First-principles data

compound  symmetry  case  lab value  theory  remark  result
SrSiV2O8  P-3  -  -  GAM  -  E_f -2.26 eV/atom
ScIrAl2  -  slab model of the (001) surface, ≈14-Å-thick layer, indices in the ordered crystal's lattice basis  -  r²SCAN  -  average DOS within approximately ±0.2 eV of the Fermi level 0.508 states/eV per atom
Si-III  -  (110) facet, film thickness: 4.7 Å, termination: H  bulk Si (Ia-3): band gap 0.03 eV (far-infrared transmission)  HSE  -  calculated Eg (direct) 2.859 eV
Hf4CN3  C2/m  neutral N vacancy (site 4 of 4), 48-atom cell, from the pure elements  -  PET-OMAD-S (machine-learned potential)  -  ΔEf 3.29 eV
Cs2YbBr4  I4/mmm, No. 139  -  -  HSE  -  volume per atom 41.6 Å³/atom
PbClBr  Pnma, No. 62  -  -  GW (G0W0 from PBEsol)  -  calculated band gap 4.33 eV
Mg6InGa5  C2/m  -  -  HSE  doubtful: it includes the strain energy of another functional's geometry  E_f -0.12 eV/atom
ZrNb2N  P4/nmm, No. 129  (100) facet, 9.8 Å thick film  -  r²SCAN  -  mean nearest-neighbor separation 2.293 angstrom; slab thickness d between the centres of the outermost atoms 8.291 angstrom; min. internuclear distance 1.952 angstrom